Calculated properties

Co5Si in P-62m by MVS => magnetization M 1.36 Bohr magnetons per atom
MgIrRuMnC in Pmmm by r²SCAN (remark: not the ground state) => magnetization M 0.77 Bohr magnetons per atom
CeScNi2Bi2 in P-4m2, with the lattice vectors of LaCeNi2Bi2 by r²SCAN => magnetization M 0.16 Bohr magnetons per atom
TiCo4Al3 in I4/mmm, under 12 GPa by PBEsol+SOC => magnetization M 0.06 Bohr magnetons per atom
Ti4CoNi8Al3 in P4/mmm, under 8 GPa by GGA-PBEsol => magnetization M 0.14 Bohr magnetons per atom
Heusler NbCo2Al, under uniaxial strain of -0.5% in the [001] direction by LDA => magnetization M 0.43 Bohr magnetons per atom [measured: unstrained NbCo2Al (L2_1, Fm-3m): saturation moment per atom 0.338 μB]
Ag2NiGeSe4 in I-4, spins ferromagnetic by BLYP => magnetization M 0.10 Bohr magnetons per atom
Pu (plutonium) in Fm-3m by GGA-PBEsol (remark: not the ground state) => magnetization M 4.35 Bohr magnetons per atom
Ca2V3O8 in C2/m, ε_biax = -1.5% in the (001) plane by HSE06 => magnetization M 0.23 Bohr magnetons per atom
UPt2In in I4/mmm, ε_biax = +2% in the (001) plane by HSE06 => magnetization M 0.00 Bohr magnetons per atom
Sr2FeMoSe6 in Fm-3m by GGA-PBEsol => magnetization M 0.46 Bohr magnetons per atom
AgNi2VS4 in P-42m by rev-vdW-DF2+SOC => magnetization M 0.21 Bohr magnetons per atom
MoAg4 in I4/m by vdW-DF2 => magnetization M 0.57 Bohr magnetons per atom
MnFe3PtNi in Pmm2, at 5 GPa by r²SCAN => magnetization M 2.25 Bohr magnetons per atom
UAsSe in I4/mmm by N12-SX => magnetization M 0.70 Bohr magnetons per atom [measured: UAsSe (P4/nmm): saturation moment per atom 0.43 μB (4.2 K, spontaneous moment from easy-axis magnetisation)]
FeH3 (iron trihydride) in Pm-3m by PBEsol+SOC => magnetization M 0.15 Bohr magnetons per atom
FeGaO3 in P63/mmc by SCAN => magnetization M 1.00 Bohr magnetons per atom [measured: FeGaO3 (orthorhombic Pc2_1n, Pna21): saturation moment per atom 0.09 μB (ceramic, 5 K, vibrating sample magnetometry)]
MnPt2Co3 in C2/m, under uniaxial strain of +0.75% in the [010] direction by HSE06 (remark: doubtful: the cell isn't fully relaxed) => magnetization M 1.86 Bohr magnetons per atom
Fe7Co in Pmmm by r²SCAN => magnetization M 2.54 Bohr magnetons per atom
LaCo in P63/mmc, ε_biax = +1% in the (0001) plane by r²SCAN (remark: doubtful) => magnetization M 0.30 Bohr magnetons per atom
Ba6Re2N6O in R-3, ε_biax = +1.6% in the (0001) plane by GGA-PBEsol (remark: doubtful) => magnetization M 0.06 Bohr magnetons per atom
MnFe3Ni12 in P4/mmm by TM => magnetization M 1.25 Bohr magnetons per atom
CaMnRuSi2 in I-4m2, spin spiral, turn angle 120° by r²SCAN => magnetization M 0.00 Bohr magnetons per atom
Co3Pd in P-6m2, spin-polarized, FM by GGA-PBEsol => magnetization M 1.38 Bohr magnetons per atom